DFT results

compound & space group & system & functional & computed band gap [eV] & experiment \\
\hline
AgCl3Li2(010) surface & Immm, No. 71 & 5.2 Å film & PW91 & 3.18 & - \\
BiSbSe3 & R3m, No. 160 & 2D slab, 1 layer & HSEsol & 1.11 & - \\
HfS2 & P63mc & - & r2SCAN+rVV10 & 1.25 & HfS2 (P-3m1): band gap 1.96 eV (indirect) \\
In6Se5S & Cm & - & PBE0@PBE & 1.63 & - \\
MoPt & - & (100) film, about 11 Å thick ({0001} on the underlying hexagonal axes), with Re for the outermost Mo & BLYP & 0.00 & - \\
rhombohedral Sb2Te3 & R-3m & sheet, 1 layer & r2SCAN+D3(BJ) & 0.94 & bulk Sb2Te3 (tetradymite, R-3m): band gap 0.3 eV (298 K) \\
AsGa2In2P3 & Amm2, No. 38 & - & GW (G0W0 from PBEsol) & 1.16 & - \\
Mg2STe & P3m1, No. 156 & - & vdW-DF-C09 & 1.63 & - \\
HgPd & - & slab model of the (110) surface, about 11 Å thick & GGA-PBE & 0.00 & - \\
zinc-blende GeSn(110) surface & - & 10.8 Å film, hydrogen-capped & GGA-PBE & 0.35 & - \\
alpha-SnSe & Pnma & sheet, 3 layers & LDA & 0.68 & SnSe (alpha phase monolayer, staggered black-phosphorus type, Pnma): band gap 2.12 eV (monolayer, film, 4.2 K, scanning tunneling spectroscopy) \\
HgZnS2 & R3m & - & GLLB-SC & 1.30 & - \\